compound  space group  system  method  remark  result  measured
ZnCd2Se3  P3m1  +1.5% (11-20) biaxial strain  Stillinger-Weber (force field)  -  volume per atom 26.4 A^3/atom  -
Pb2SnTiO6  P4mm  +2% biaxial strain in the (001) plane  GGA-PBEsol  -  a 5.727 angstrom; unit-cell parameter c 4.086 angstrom; crystallographic density Dx 8.389 g/cm3; average nearest-neighbor distance 2.057 angstrom; shortest Ti–X distance (X in the first shell) 1.753 angstrom; longest Ti–neighbour distance in the first coordination sphere 1.995 angstrom  -
Zr2Hf2S3Se5  P3m1  -  HSE06@PBE  -  calculated minimum direct band gap 1.918 eV  -
Cd3MgTe4  Amm2  -  PET-MAD-S 1.6 (machine-learned potential)  -  volume per atom 34.8 A^3/atom  -
AlInHf4C2  P-6m2  -  GGA-PBEsol  -  N(E) within ~0.2 eV of EF 0.262 states/eV per atom  -
ZrSi2N4  Pm  -2% strain applied along the [100] axis  GFN1-xTB (tight binding)  -  volume per atom 12.5 A^3/atom  -
PdCo2Si6  P-3m1  -  PET-OMat-S (machine-learned potential)  without LO-TO splitting  highest optical phonon frequency at Γ 367 cm⁻¹  -
Bi3SbTe6  R3m  +0.5% (001) biaxial strain  PET-OMat-S+D3(BJ) (machine-learned potential)  -  volume per atom 33.5 A^3/atom  -
FeNbTe3  P21/m  spins alternating (010) planes  vdW-DF-cx  -  N(E) within ~0.2 eV of EF 0.607 states/eV per atom; largest atomic spin magnetic moment 1.880 μ_B  -
NiPtTe2  R3m  +2.25% biaxial (0001) strain at constant perpendicular cell length  PBE+D3(BJ)  -  N(E) within ~0.2 eV of EF 0.536 states/eV per atom; mean Fermi velocity ⟨vF⟩ 6.637 10⁵ m/s; E_strain 13.41 meV/atom; average in-plane stress (tensile positive) 4.521 GPa  -
Sb2SSeI2  Pmn2_1  +3.6% [100]/[001] shear strain  PBE+D3(BJ)  -  E_strain 2.663 meV/atom; shear stress τ 0.788 GPa  -
VTiBa2S6  P-3m1  -2% (0001) biaxial strain  SevenNet-0 (machine-learned potential)  -  E_strain 5.114 meV/atom; average in-plane stress (tensile positive) -1.867 GPa  -
TaLiN2  R-3m  -  GGA-PBEsol  doubtful: it includes the strain energy of another functional's geometry  formation energy from the elements -1.17 eV atom⁻¹  -
Al8NiCuMo2  P4/mmm  -  EAM (force field)  -  volume per atom 20.0 A^3/atom  -
chalcopyrite MgSiP2  -  -  HSE06@PBE  -  calculated minimum direct band gap 1.932 eV  band gap 2.34 eV (chalcopyrite, UV-vis-NIR transmittance)
SnZnS2  Pm  -  LDA  without LO-TO splitting  highest optical phonon frequency at Γ 337 cm⁻¹  -
Cu3In2YO6  C2/m  +1.2% strain applied along the [001] axis  PET-OMAD-S (machine-learned potential)  -  E_strain 0.719 meV/atom; stress along the uniaxial loading direction (positive for tension) 1.403 GPa  -
PbB2GeO6  R-3  -  GGA-PBEsol  -  formation energy from the elements -2.01 eV atom⁻¹  -
SnPb3STe3  P4/mmm  -0.5% (001) biaxial strain  GGA-PBEsol  -  lattice strain Δd/d0 of the (001) planes 0.046 %  -
Bi2AlGa  P3m1  -0.8% strain applied along the [0001] axis  rSCAN  doubtful: the k-mesh, or the interpolation on it, may be too coarse  N(E) within ~0.2 eV of EF 0.021 states/eV per atom  -
Pb3HfTi2O9  Cmmm  -  AM05  -  electron effective mass m* 0.72 m0  -
CrAgS2  R3m  -1.5% strain applied along the [1-100] axis  GGA-PBEsol  -  largest atomic spin magnetic moment 2.821 μ_B; E_strain 1.200 meV/atom; stress along the uniaxial loading direction (positive for tension) -1.389 GPa  unstrained CrAgS2 (R3m): ordered moment 2.66 μB (for Cr, 1.5 K, neutron powder diffraction)
CaF2-type Al2Pt  -  -  PET-MAD-S 1.6 (machine-learned potential)  -  modulus of rigidity (Hill average) 33.26 GPa; E_VRH 91.74 GPa; second-order elastic constant C11 170.0 GPa; second-order elastic constant C12 104.6 GPa; second-order elastic constant C44 33.64 GPa  -
zinc-blende SiGe  F-43m  -  GGA-PBE  -  crystallographic density Dx 3.823 g/cm3; average nearest-neighbor distance 2.422 angstrom; a 5.593 angstrom; mean bond length between the Si site and its 4 nearest neighbours 2.422 angstrom  -
WNb6C2As5  P3m1  -  PET-OMAD-S (machine-learned potential)  without LO-TO splitting  highest optical phonon frequency at Γ 544 cm⁻¹  -
ZnBaOSe  Pm  +3% (001) biaxial strain  GGA-PBE  -  longest Zn–neighbour distance in the first coordination sphere 2.018 angstrom; lattice strain Δd/d0 of the (001) planes -3.080 %  -
Sn4Pd  Ccce  -  GGA-PBE  doubtful: it includes the strain energy of another functional's geometry  formation energy from the elements -0.11 eV atom⁻¹  formation enthalpy -135 kJ/mol
Cd4SSeTe2  Cm  -  GGA-PBEsol  -  formation energy from the elements -0.45 eV atom⁻¹  -
WGeSi  Cm  +1% strain applied along the [010] axis  MACE-MPA-0 (machine-learned potential)  -  E_strain 2.061 meV/atom; stress along the uniaxial loading direction (positive for tension) 4.539 GPa  -
Ni5PdCoFe7  P4mm  -1.5% (001) biaxial strain  rSCAN  -  net magnetization 1.77 μB/atom  -
Nb2LiNaO6  R3  -  GGA-PBEsol  -  formation energy from the elements -2.62 eV atom⁻¹  -
Al8Cu3Rh  C2  +1.2% (001) biaxial strain  LDA  -  a 7.690 angstrom; unit cell dimension b 6.044 angstrom; unit-cell parameter c 7.642 angstrom; crystallographic density Dx 4.874 g/cm3; average nearest-neighbor distance 2.475 angstrom; shortest Al–X distance (X in the first shell) 2.506 angstrom  -